We ran r2SCAN on the (110) surface plane of pyrite-type cobalt ditelluride (6.7 Å film) and found that its work function φ is 4.83 eV.

We ran PBE on Pb2SeS (P4/mmm) and found that its volume per atom is 28.7 Å³ per atom.

We ran SevenNet-0 (machine-learned potential) on IrMoO5 (Amm2) (remark: without LO-TO splitting) and found that its highest phonon wavenumber at q = 0 (without LO–TO splitting) is 749 cm-1.

When a thin (0001)-oriented layer of Si3N4 (trisilicon tetranitride) (about 7 Å thick) is calculated with PBEsol, the calculated energy band gap is 1.77 eV.

When a two-dimensional (2D) nanosheet of ordered GaSe0.5S0.5 (P3m1) (4 layers) is calculated with PBE+D3(BJ), the cleavage energy E_cl is 0.32 J/m2.

We ran PBEsol on a two-dimensional (2D) nanosheet of NbW2S3Se3 and found that its length of lattice vector a is 3.274 Å, its b-axis lattice constant is 16.97 Å and its distance between the outermost atomic planes is 3.465 Å.

When ordered InTe0.5Se0.5 (C2/m) is calculated with LDA, the CBM effective mass is 0.15 mₑ.

When the (100) surface plane of ordered InTe0.5S0.5 (Pmn2_1) (6.3 Å film) is calculated with HSE06 (remark: doubtful: the step to a band edge, which was taken from another method's bands, may not hold here), the IP is 5.42 eV.

When a sheet of AlN is calculated with r2SCAN, the CBM depth below vacuum is 2.09 eV.

We ran vdW-DF on ZrMoTe4 (P21/m) and found that its D(E) averaged from about 0.4 eV below to about 0.4 eV above E_F is 0.449 states/eV per atom.

We ran SevenNet-l3i5 (machine-learned potential) on ordered Cd0.5Zn0.5Se0.25Te0.75 (R3m) (remark: without LO-TO splitting) and found that its highest phonon wavenumber at q = 0 (without LO–TO splitting) is 178 cm-1.

When a two-dimensional (2D) nanosheet of MoSSe (Cm) (1 layer) is calculated with LDA, the calculated energy band gap is 1.57 eV. In the lab, MoSSe (P3m1) shows an optical gap of 1.78 eV (film, 1 layer, 0 K, photoluminescence of the neutral exciton).

We ran LDA+SOC on a two-dimensional (2D) nanosheet of epsilon-gallium(II) selenide (2 layers) and found that its CBM depth below vacuum is 4.34 eV. Measurements on GaSe (phase not stated) find an electron affinity of 3.35 eV.

We ran PET-MAD-S 1.6 (machine-learned potential) on ordered Sn0.5Si1.5GeC (Cm) and found that its K_0 is 105 GPa.

We ran MACE-MPA-0 (machine-learned potential) on TiN (titanium mononitride) and found that its formation energy is -1.78 eV/atom. Experiment gives TiN (Fm-3m) a formation enthalpy of -80.5 kcal/mol (face-centred cubic).

We ran HSE06 on a neutral Al_In center (site 3 of 3) in In5AlP6 (P-4m2) (24-atom cell) and found that its calculated largest spacing between adjacent energy levels near the Fermi level is 1.644 eV and its calculated HOMO-LUMO gap is 1.644 eV.

We ran LDA on ScSnGeSbSe2S3 (P3m1) (remark: doubtful: it includes the strain energy of another functional's geometry) and found that its formation energy is -0.74 eV/atom.

We ran PBE on Ga3PAsSb (P3m1) and found that its D(E) averaged from about 0.4 eV below to about 0.4 eV above E_F is 0.038 states/eV per atom.

When an As_P center (site 7 of 8) in YTh3P8 (Pm) (1 in 16) is calculated with r2SCAN, the substitution energy E_sub is 0.03 eV.

We ran PBEsol+D3(BJ)-ATM on WSSe (R3m) and found that its formation energy is -0.81 eV/atom.

When the (11-20) surface plane of ordered Sn0.25Si0.25Ge0.5 (P3m1) (8.2 Å film, hydrogen-capped) is calculated with LDA, the distance between the slab's top and bottom atomic planes, not counting H is 6.254 Å and the shortest distance between non-H atoms is 2.389 Å.

We ran HSE06@PBE on a neutral V_Te center (site 2 of 4) in ordered Ba0.5Sr0.5Ga2Te4 (C2) (28-atom cell) and found that its calculated largest spacing between adjacent energy levels near the Fermi level is 0.913 eV and its calculated HOMO-LUMO gap is 0.913 eV.

When Cs2CoNiCl6 (P-3m1) is calculated with HSE06, the calculated energy band gap is 4.24 eV.

When a neutral V_As center (next to 3 Mn and 6 Pd) in MnPdAs (P31m) (27-atom cell, from the pure elements) is calculated with PBE (remark: doubtful), the E_f is 0.30 eV.